| Crystal | Symmetry | System | Theory | Calculated largest E_g near the Fermi energy [eV] | Calculated occupied-unoccupied gap [eV] | observed |
|---|---|---|---|---|---|---|
| NbSbO5 | Cc | - | LAK | 2.856 | 2.856 | - |
| In3GaP4 | Amm2 | Al substituting for Ga, 1 in 4 | PBE0@PBE | 2.111 | 2.111 | In0.75Ga0.25P (P63mc): band gap 1.6 eV (nanostructure, 10 K, photoluminescence assigned to band-to-band emission) |
| tetragonal ordered AlAs0.5P0.5 | P-4m2, No. 115 | substitutional Ga impurity at the Al site (Ga_Al), 1 out of 16 | PBE0@PBE | 2.542 | 2.542 | - |
| triclinic lithium orthosilicate | P-1, No. 2 | - | HSE03 | 6.278 | 6.278 | - |
| trigonal ordered Mg0.5Zn0.5O | P3m1, No. 156 | neutral missing O atom (v_O) (site 5 of 6), simulation box of 48 atoms | PBE0 | 2.430 | 2.430 | Mg0.5Zn0.5O (alloy): band gap 4.5 eV (film) |
| trigonal In3AlGa2N6 | P31m, No. 157 | - | PBE | 0.730 | 0.730 | - |
| orthorhombic ordered Sc0.75Al0.25N | Cmmm, No. 65 | - | r²SCANh | 1.233 | 1.233 | - |
| GeSi7 | Amm2 | - | PBE | 0.500 | 0.500 | - |
| orthorhombic ordered Cs0.5K0.5Br0.5I0.5 | Pmm2, No. 25 | neutral missing K atom (v_K), biaxially strained by +1% in the (100) plane (ordered-cell indices), supercell of 32 atoms | r2SCAN | 4.714 | 0.000 | - |
| rhombohedral Y3ScO6 | R3, No. 146 | substitutional Hf impurity at the Y site (Hf_Y) (site 2 of 3), 1 out of 9 | PBEsol | 4.476 | 0.000 | - |
| trigonal InAl2N3 | P3m1, No. 156 | - | PBE0 | 2.901 | 2.901 | - |
| tetragonal ordered LiZn0.5Cd0.5P | P-4m2, No. 115 | - | PBEsol | 0.842 | 0.842 | - |